First-principles data

| Compound | Space group | Case | expt. | Method | Remark | Result |
|---|---|---|---|---|---|---|
| Rh3Pt | P63/mmc | (0001) surface, 6.6 Å film | - | HSE | - | work function Φ 5.29 eV |
| TaTe2 | R3m | nanosheet, 1-layer | - | HSE03+SOC | - | mean density of states in a window of roughly ±0.2 eV centred on EF 0.562 states/eV per atom |
| MgSn2O3 | Pmmn | neutral O interstitial, 24-atom cell, from the pure elements | - | r2SCAN+D3(BJ) | - | formation enthalpy -2.64 eV |
| Sc6Al2N | Fm-3m | neutral H interstitial, 36-atom cell | - | optB88-vdW | - | mean density of states in a window of roughly ±0.4 eV centred on EF 0.864 states/eV per atom |
| (0 1 0)-oriented LaPd2Sn2 surface | C2/m | d_slab = 13.6 Å | - | r²SCAN | - | mean nearest-neighbor separation 2.769 angstrom; slab thickness between the outermost nuclei 12.90 angstrom; shortest interatomic distance 2.600 angstrom |
| (1 0 0)-oriented rutile CrO2 surface | - | d_slab = 11.0 Å | - | r²SCAN | - | net spin moment 0.67 μ_B/atom |
| Zr8C5N3 | R-3m | B substituting for C (site 2 of 3), 1 in 10 | - | SOGGA | doubtful: it includes the strain energy of another functional's geometry | energy of substitution 0.87 eV |
| (0 0 1)-oriented YCoGe2 surface | Cmcm | d_slab = 8.2 Å | - | GGA-PBEsol | - | E_surf 1.32 J/m^2 |
| (0 1 0)-oriented HfSnSe2Te2 surface | C2/m | d_slab = 7.7 Å | - | r²SCAN | - | conduction band minimum below the vacuum level 5.27 eV |
| (10-10)-oriented Ca2MgRh3 surface | P63/mmc | d_slab = 14.2 Å | - | r²SCAN | - | mean nearest-neighbor separation 2.731 angstrom; slab thickness between the outermost nuclei 13.00 angstrom; shortest interatomic distance 2.556 angstrom |
| Co8NiB2Si4 | I-42m | neutral Ni-on-Co antisite, 30-atom cell | - | GGA-PBEsol | - | mean density of states in a window of roughly ±0.4 eV centred on EF 0.804 states/eV per atom |
| In3GaAl4As8 | Pm | neutral Al vacancy (site 1 of 4), 32-atom cell | - | DD-r2SCANH | doubtful | total magnetic moment per cell 0.500 μB; maximum local spin moment 0.405 μB |
| Na2CuCaYS4 | P-42m | - | - | PET-OMAD-S (machine-learned potential) | doubtful: the cell and its end members may not have kept one structure | energy relative to the composition-weighted average of Na3CaYS4 and Cu3CaYS4 in their P-43m forms -28.84 meV/atom |
| (1 0 0)-oriented Pt2CuAl surface | I4/mmm | d_slab = 6.0 Å | - | GGA-PBEsol | - | E_surf 2.13 J/m^2 |
| BaAg2Bi2 | P21/m | - | - | PET-OMat-S (machine-learned potential) | - | compression modulus 42 GPa |
| TaNb5As2P4 | Cm | neutral V_Nb (site 3 of 5), 36-atom simulation cell, with respect to the elemental phases | - | GGA-PBEsol | - | formation enthalpy 4.89 eV |
| Pb2SeO4F2 | C2/c | (001) surface, 8.3 Å film | - | GGA-PBEsol | - | E_surf 0.29 J/m^2 |
| (1 1 0)-oriented La2OSe2 surface | Cmc21 | d_slab = 16.1 Å | - | GGA-PBEsol | - | E_surf 0.92 J/m^2 |
| Zn3P2O8 | P-1 | - | - | PBEsol+U | - | calculated VBM–CBM gap 3.46 eV |
| Nb4CoAs | P4/mcc | - | - | r²SCAN | - | lattice constant a 6.208 angstrom; lattice parameter c 5.079 angstrom; density 8.576 g/cc; mean nearest-neighbor separation 2.563 angstrom; shortest interatomic distance 2.539 angstrom |
| Hf7ZrSi8 | Cm | - | - | PET-MAD-S 1.6 (machine-learned potential) | - | GH 89.95 GPa; Young's modulus (Voigt–Reuss–Hill average) 221.9 GPa; frequency of the highest optical mode at Γ in the computed cell 420.6 cm⁻¹; energy relative to the composition-weighted average of HfSi and ZrSi in their Pnma forms 1.792 meV/atom; Hill-averaged Poisson ratio 0.234; longitudinal sound speed in the polycrystalline material 5.207 km s⁻¹ |
| Hf2NbSe2Te4 | P3m1 | neutral V_Se (site 1 of 2), supercell size: 36 atoms | - | r2SCAN+D3(BJ) | - | mean density of states in a window of roughly ±0.4 eV centred on EF 0.434 states/eV per atom |
| AgCuIn4 | Cccm | Li substituting for Cu, 1 in 6 | - | HSE | - | mean density of states in a window of roughly ±0.4 eV centred on EF 0.325 states/eV per atom |
| LN-type ZnTiO3 | - | Hf_Zn, substitution level 1/8 | - | PBEsol+DMFT | doubtful: the result may have an error that comes from the set-up or the analysis | highest long-lived on-site d-electron moment in the paramagnetic (PM) phase 0.073 μB; maximum short-time (τ = 0) d-shell moment 1.128 μB |
| (10-10)-oriented NiAs-type BaO surface | P63/mmc | d_slab = 13.0 Å | - | r²SCAN | - | E_surf 0.69 J/m^2 |
| LaPd2Al4Si | P4/nmm | Au_Pd (5-fold site), substitution level 1/8 | - | TM | - | mean density of states in a window of roughly ±0.4 eV centred on EF 0.348 states/eV per atom |
| CrCo5Al4 | P4/mmm | - | - | HSE | - | calculated VBM–CBM gap 0.00 eV |
| rhombohedral Bi2Te3 | R-3m | Na_Bi, substitution level 1/14 | - | r2SCAN+rVV10 | - | energy of substitution 0.02 eV |
| scheelite-type ZrSiO4 | - | Se_Si, substitution level 1/4 | undoped ZrSiO4 (I41/amd): band gap = 7.1 eV (estimate from synchrotron-excited luminescence spectra) | HSE | - | calculated widest band gap in the vicinity of the Fermi level 4.280 eV; calculated gap between the highest occupied and lowest unoccupied levels 4.280 eV |
| SrLa4Ag5 | P4/mmm | - | - | r²SCAN | - | cell volume per atom 28.2 A^3/atom |
| GaAl2P3 | P31m | Ge_Ga, substitution level 1/6 | - | r²SCAN | - | energy of substitution 1.83 eV |
| (11-20)-oriented CoCuO3 surface | R-3 | d_slab = 9.7 Å | - | r²SCAN | doubtful | E_surf 1.01 J/m^2 |